With DFT (PBE), we obtain for MnMg₂In [Fm3̄m, No. 225] a net magnetic moment μ of 0.96 μ_B/atom.
With DFT (PBE), we obtain for TiCrN₂ [P4/mmm, No. 123] a net magnetic moment μ of 0.61 μ_B/atom.
Calculations on Hf₃N₄ [I4̄3d, No. 220] with DFT (PBEsol) (remark: without LO-TO splitting) yield a highest optical phonon frequency at Γ of 797 cm⁻¹.
With r2SCAN meta-GGA, we obtain for TaSeS [P6̄m2, No. 187] (remark: doubtful) a DOS near E_F (about ±0.4 eV) of 0.602 states/eV per atom.
With PET-MAD-S 1.6+D3(BJ) (machine-learned potential), we obtain for orthorhombic FeS₂ (+1.6% [001] uniaxial strain) a volume of 13.4 Å³/atom. As measured, unstrained FeS2 (Pnnm) has a volume of 13.61 Å³/atom (diffraction).
Calculations on In₂BP₂Sb [I4mm, No. 107] with PET-OMat-S (machine-learned potential) yield an enthalpy of formation of 0.46 eV atom⁻¹.
Calculations on Sc₃In₂N₅ [Immm, No. 71] (P = 10 GPa) with PET-OMat-S (machine-learned potential) yield a volume of 11.5 Å³/atom.
With DFT (PBE), we obtain for In₂CTe [R3̄m, No. 166] (P = 1.5 GPa) a volume of 20.5 Å³/atom.